DFT results

BaSi4O9 (P321) / HSE06 / mean atomic volume 12 Å^3/atom
Hf4NiAs (I422) / r2SCAN / density ρ 12.74 g cm⁻³ / formation energy ΔEcp relative to the most competing phases 31 meV per atom / energy of cohesion 6.11 eV/atom / DOS at EF 1.04 per eV per atom
strontium ruthenium oxide (Sr2Ru3O8) (C2/m), gap: own, wavelength: 248, period: 100, width: 30, height: 150 / Meep, on r2SCAN / polarization extinction ratio (PER) of the wire grid at 248 nm 13.2 dB / wire-grid polarizer transmittance at 248 nm 63 %
Zr4FePt intermetallic (I422) / r2SCAN / G 21 GPa / elastic modulus (E) 59 GPa
thorium osmium germanide (ThOs2Ge2) (I4/mmm) / r2SCAN / intermediate-to-maximum principal plasma frequency ratio 0.58 / solar absorptivity of a planar surface 53 % / luminous transmittance in daylight (10 nm film) 31 % / −Re(ε)/Im(ε) at a wavelength of 633 nm 0.00 / reflectivity R(λ = 633 nm) 37 % / difference in %R between polarizations (λ = 633 nm) 12 points
yttrium iron nickel boride (Y2Fe5Ni3B2) (P6mm) / r2SCAN / density ρ 7.03 g cm⁻³ / formation energy ΔEcp relative to the most competing phases 21 meV per atom / energy of cohesion 5.11 eV/atom / DOS at EF 0.39 per eV per atom
K3ScV2O8 (P-3m1) / r2SCAN / formation enthalpy -2.8 eV/atom
double perovskite Ba2MnMoO6 (Fm-3m) / r2SCAN, with a core hole / mean O 1s core-level binding energy from core-hole calculations 529.19 eV / maximum O 1s BE difference between sites 0.00 eV
LiZrAs (P4/nmm) / r2SCAN+D4 / density ρ 5.68 g cm⁻³ / formation energy ΔEcp relative to the most competing phases 22 meV per atom / DOS at EF 0.43 per eV per atom
FeVMoO7 (P-1) / r2SCAN+U (remark: without LO-TO splitting) / maximum zone-center phonon frequency (no LO-TO splitting) 1003 1/cm; vs experimental value: highest zone-centre phonon = 979 cm⁻¹ (powder, FT-Raman spectroscopy)
SrGa2As2O7 (R32) / HSE06 / ε(0) 9
BiAl(BO3)2 (R-3) / a symmetry test for piezoelectricity / maximum piezoelectric energy-harvesting FOM (e31,f)²/(ε_0ε_r) 0.0 GPa / hydrostatic piezoelectric strain constant 0.0 pC/N / maximum shear-mode piezoelectric charge coefficient 0.0 pC/N / maximum thickness-shear electromechanical coupling coefficient k² 0.0 %
Er2Fe3Al intermetallic (R-3m), (12-32) surface plane / r2SCAN / γ_surf 1.7 J m⁻²
Ca3ZnGe3 (Imm2) / r2SCAN / net spin moment 0.0 μB/atom
RuCu2Zn5 (I4/mmm) / r2SCAN / G 54 GPa / elastic modulus (E) 145 GPa
Ag2In2TeS3 (C2) / strained cells' stresses (r2SCAN) / P-wave modulus (AMSET input) 72 GPa
Li2GeTe3 (Cmc21) / r2SCAN / net spin moment 0.0 μB/atom
BeCdSi2P4 (I-4) / r2SCANh / ε(0) 11
ScNiAl2 intermetallic (Cmcm), (010) surface plane, nonmagnetic calculation / r2SCAN / electron work function 3.2 eV
chalcopyrite lithium aluminum ditelluride / r2SCAN with the gap of HSE06, with independent particles / maximum refractive index over all polarization directions at a wavelength of 1550 nm 2.42
Lu3NiGa5 intermetallic (P-62m), (21-30) surface plane, nonmagnetic calculation / r2SCAN / γ_surf 1.5 J m⁻²
Sr3CdO4 (Pm-3m) / r2SCAN / calculated smallest valence-to-conduction band separation at the same k-point 1.20 eV
rock-salt YP (Fm-3m) / r2SCAN / density ρ 4.34 g cm⁻³ / formation energy ΔEcp relative to the most competing phases -270 meV per atom / energy of cohesion 5.62 eV/atom / DOS at EF 0.07 per eV per atom; vs experimental value: density = 4.32 g/cm³ (X-ray), cohesive energy = 1051 kJ/mol (heats of formation)
copper molybdenum oxide (Cu6MoO8) (Pm-3) / HSE06 / calculated energy band gap 2.5 eV